Simulation summary

Compound & Space group & Case & Method & Remark & Result & measured \\
\hline
Ca$_{2}$AuCu$_{3}$Ge$_{4}$ & P$\bar{4}$m2, No. 115 & - & r2SCAN meta-GGA & - & unit-cell edge length a 4.186 Å; lattice constant c 10.28 Å & - \\
NiAs-type magnesium telluride & - & As replacing Te (AsTe), 1 in 24 & r2SCAN meta-GGA & - & unit-cell edge length a 4.193 Å; lattice constant c 6.854 Å; mean dopant–neighbour distance over the 6 closest atoms 2.738 Å; change in cell volume per atom -0.859 % & - \\
Pb$_{7}$SnSe$_{3}$Te$_{5}$ & P1, No. 1 & - & DFT (PBEsol) & - & unit-cell edge length a 4.451 Å; lattice parameter b 7.715 Å; lattice constant c 15.40 Å & - \\
ZrCoSi$_{2}$ & Immm, No. 71 & Nb replacing Zr (NbZr) (14-fold site), 1 in 8 & r2SCAN meta-GGA & - & unit-cell edge length a 3.855 Å; lattice parameter b 8.089 Å; lattice constant c 14.84 Å; mean dopant–neighbour distance over the 14 closest atoms 3.016 Å; change in cell volume per atom -0.608 % & - \\
YbAgGe & P$\bar{6}$2m, No. 189 & - & r2SCAN meta-GGA & doubtful & unit-cell edge length a 7.113 Å; lattice constant c 4.231 Å & a = 7.052, c = 4.139 Å (diffraction) \\
SnGeS2Se2 & C2/m & - & HSE06+D3 & - & unit-cell edge length a 13.83 Å; lattice parameter b 3.610 Å; lattice constant c 6.256 Å; theoretical density 4.832 g/cm3; mean nearest-neighbour distance 2.498 Å; average distance d$_{avg}$ from Ge to the 6 nearest atoms 2.485 Å & - \\
ZnWN$_{2}$ & P6$_{3}$mc, No. 186 & vanadium replacing W, 1 in 8 & r2SCAN meta-GGA & - & unit-cell edge length a 2.921 Å; lattice constant c 11.41 Å; mean dopant–neighbour distance over the 6 closest atoms 2.084 Å; change in cell volume per atom -0.800 % & - \\
YAuSi & P6$_{3}$/mmc, No. 194 & - & r2SCAN meta-GGA & - & unit-cell edge length a 4.245 Å; lattice constant c 7.964 Å & - \\
Ag2AlF5 & - & (010) film, about 14 Å thick (on the ordered crystal's own axes) & DFT (PBEsol) & - & unit-cell edge length a 3.697 Å; lattice parameter b 9.898 Å; mean nearest-neighbour distance 1.937 Å; geometric thickness (center to center of the outermost atoms) 13.47 Å & - \\
LaTiAlGe$_{2}$ & I$\bar{4}$m2, No. 119 & vanadium replacing Ti, 1 in 5 & r2SCAN meta-GGA & - & unit-cell edge length a 4.110 Å; lattice constant c 12.00 Å; mean dopant–neighbour distance over the 8 closest atoms 2.748 Å; change in cell volume per atom -0.254 % & - \\
Hf4AlP & I422 & Nb substituting for Hf, 1 in 16 & r2SCAN meta-GGA & - & unit-cell edge length a 6.558 Å; lattice constant c 5.183 Å; mean dopant–neighbour distance over the 15 closest atoms 3.154 Å; change in cell volume per atom -0.960 % & - \\
EuZn$_{2}$Si$_{2}$ & Fmmm, No. 69 & - & DFT (PBEsol) & - & unit-cell edge length a 5.860 Å; lattice parameter b 5.865 Å; lattice constant c 10.17 Å; theoretical density 6.442 g/cm3; mean nearest-neighbour distance 2.562 Å; average distance d$_{avg}$ from Si to the 5 nearest atoms 2.456 Å & - \\
In$_{2}$GaTeSe$_{2}$ & Cm, No. 8 & - & HSE06+D3 & - & unit-cell edge length a 21.05 Å; lattice parameter b 4.046 Å; lattice constant c 9.069 Å; theoretical density 5.210 g/cm3; mean nearest-neighbour distance 2.623 Å; interaxial angle β in the conventional cell 105.1 deg & - \\
D019 Fe$_{3}$Sn & P6$_{3}$/mmc, No. 194 & Cr replacing Fe (CrFe), 1 in 18 & r2SCAN meta-GGA & - & unit-cell edge length a 5.488 Å; lattice constant c 4.344 Å; mean dopant–neighbour distance over the 12 closest atoms 2.701 Å; change in cell volume per atom 0.027 % & - \\
HfSbTe & C2/m, No. 12 & - & r2SCAN meta-GGA & - & unit-cell edge length a 6.973 Å; lattice parameter b 13.53 Å; lattice constant c 3.904 Å & - \\
Ni$_{3}$CuAl$_{2}$ & P4/mmm, No. 123 & - & r2SCAN meta-GGA & - & unit-cell edge length a 2.892 Å; lattice constant c 8.195 Å & - \\